Computed values

compound & symmetry & system & theory & remark & ionization energy [eV] & experimental value \\
\hline
ScN & - & (001) film, about 14 Å thick, with In for the outermost Sc & PBE & - & 4.00 & - \\
zinc-blende CdS & F-43m & (110) surface, 18.6 Å film & PBE & - & 5.97 & CdS (phase not stated): ionisation energy = 6.7 eV (single crystal, (110) face, 1x1 surface) \\
perovskite BaZrS$_3$ & Pnma & (001) slab, 6.9 Å slab & PBE & - & 5.88 & - \\
BiSbTe$_3$ & - & neutral Bi$_\text{Sb}$ defect in a sheet, 20-atom simulation cell & r2SCAN & - & 5.43 & - \\
ordered GeS$_{0.5}$Se$_{0.5}$ & P2$_1$/m & 2D slab, N = 4 layers & r2SCAN & - & 4.92 & GeS0.5Se0.5 (alloy, Pnma): ionisation energy = 5.6 eV (XPS) \\
ordered In$_{0.25}$Ga$_{0.25}$Al$_{0.5}$N & P3m1 & (11-20) slab, 6.5 Å slab & PBE & - & 5.54 & - \\
A-type Lu$_2$O$_3$ & P-3m1 & (0001) slab, 17.3 Å slab & PBE+D3 & - & 6.59 & - \\
ordered InTe$_{0.75}$S$_{0.25}$ & - & 2D slab & PBE0@PBE & doubtful & 6.23 & - \\